Calculated properties

r2SCAN predicts that the (11-20) face of Zr4W3Mo3Si2 [P-6m2, hexagonal] has a WF of 3.72 eV.

r2SCAN predicts that the (001) face of TaNiBe [P4/nmm, tetragonal] has a WF of 3.97 eV.

r2SCANh gives Ca4TiN4 [P-1, triclinic] a magnetic moment per atom of 0.00 μ_B/atom.

r2SCAN+rVV10 predicts that the (20-23) face of ScIn3P4 [P6_3mc, hexagonal] has a surface energy σ of 0.94 J m-2.

r2SCANh gives CuZn23Mo7TcN32 [Cm, monoclinic] a theoretical E_gap of 1.60 eV.

HSE06 predicts that LiDyS2 [R-3m, rhombohedral] (remark: 4f moments left out) has a magnetic moment per atom of 0.00 μ_B/atom.

r2SCAN predicts that the (201) face of Ag16Mg7SnGe8Se32 [P-4, tetragonal] has a surface energy σ of 0.31 J m-2.

PBEsol ΔSCF, scaled to measurement gives BaCa4Si2N6 [C2/c, monoclinic] an estimated E_abs (Ce³⁺, lowest 4f→5d) of 1.88 eV.

r2SCAN+U gives nickel aluminum oxide (NiAl2O4) [Pnma, orthorhombic] a G of 95 GPa and an E of 241 GPa.

r2SCAN predicts that Bi12ZnO20 sillenite has a ρ_calc of 9.35 g/cm^3, a formation energy with respect to competing phases of 58 meV/atom, a cohesive energy per atom of 3.81 eV atom⁻¹ and a density of states at the Fermi level of 0.52 per eV per atom.

r2SCAN gives MgGaS2Cl [P-3m1] a G of 15 GPa and an E of 37 GPa.

r2SCAN gives La4Ru12Rh3As49 [R-3, rhombohedral] an incompressibility of 130 GPa.

r2SCAN gives the (134) surface of Ca2NiSi3 [Fddd] (no spin) a WF of 3.71 eV.

r2SCAN+rVV10 predicts that Ga4SnSb2Te [I-42m] has an enthalpy of formation of -0.19 eV atom⁻¹.

r2SCAN gives Ta2Te2O11 [Pnma, orthorhombic] an enthalpy of formation of -1.93 eV atom⁻¹.

In experiments on TiO2 (rutile, P42/mnm), the mean surface energy is 2.2 J/m² (anhydrous surface). r2SCAN predicts that the (001) face of titania (TiO2) [P2_1/m, monoclinic] has a surface energy σ of 0.65 J m-2.